{"formula": "Si₅CGe₄", "sg": "R3m", "case": "-3% uniaxial deformation along [0001]", "xc": "hybrid DFT (HSE06)", "theoretical bandgap energy [eV]": 0.0}
{"formula": "CuIn2AsSe2", "sg": "I-4m2", "case": "-3% biaxial strain in the (001) plane", "xc": "BEEF-vdW", "theoretical bandgap energy [eV]": 0.0}
{"formula": "Pb₃As₄", "sg": "P-43m", "xc": "DFT (PBEsol)", "theoretical bandgap energy [eV]": 0.0}
{"formula": "Ga₂AlN₃", "sg": "P3m1", "case": "+3% uniaxial deformation along [0001]", "lab value": "Ga2AlN3 (alloy, P63mc): band gap 4.09 eV (film, photoluminescence peak)", "xc": "vdW-DF3-opt1", "theoretical bandgap energy [eV]": 2.0}
{"formula": "Y2PtPd", "sg": "Fm-3m", "xc": "optB88-vdW", "theoretical bandgap energy [eV]": 0.0}
{"formula": "BaYAgSTe₂", "sg": "Cmcm", "xc": "hybrid DFT (HSE06)", "theoretical bandgap energy [eV]": 1.4}
{"formula": "TiNbRu₃Ga", "sg": "Amm2", "case": "under uniaxial strain of +3% in the [001] direction, other dimensions fixed", "xc": "HSEsol", "theoretical bandgap energy [eV]": 0.0}
{"formula": "tricalcium dibismuthide", "sg": "P-3m1", "xc": "hybrid DFT (HSE06)", "remark": "doubtful: it relaxed to a cell whose proportions differ from the given one's by over 8%", "theoretical bandgap energy [eV]": 1.0}
{"formula": "ordered Ca₂CdSb₀.₅As₀.₅Bi", "sg": "Cm", "xc": "RS-DDH", "theoretical bandgap energy [eV]": 0.7}
{"formula": "Zr3Ge2Sn", "sg": "P3m1", "xc": "DFT (PBEsol)", "theoretical bandgap energy [eV]": 0.0}
{"formula": "Cu₂CdSiSeTe₃", "sg": "Cm", "case": "under uniaxial strain of -3% in the [100] direction, other dimensions fixed", "xc": "evGW0@r²SCAN", "theoretical bandgap energy [eV]": 1.1}
{"formula": "Ga₅NPAs₃", "sg": "Cm", "xc": "r²SCAN0+SOC", "theoretical bandgap energy [eV]": 1.5}
{"formula": "BaSrSi", "sg": "F-43m", "xc": "HSE12", "theoretical bandgap energy [eV]": 0.7}
{"formula": "Ca₄O₃S", "sg": "I-42m", "case": "at 12 GPa", "xc": "BEEF-vdW", "theoretical bandgap energy [eV]": 3.7}
{"formula": "Ti6IrBi", "sg": "Pm-3", "case": "+0.5% biaxial strain in the (001) plane", "xc": "DFT (r2SCAN)", "theoretical bandgap energy [eV]": 0.0}
{"formula": "orthorhombic lanthanum scandium oxide", "lab value": "band gap 6.0 eV (onset of optical conductivity)", "xc": "GW (G0W0 from HSE06)", "theoretical bandgap energy [eV]": 6.9}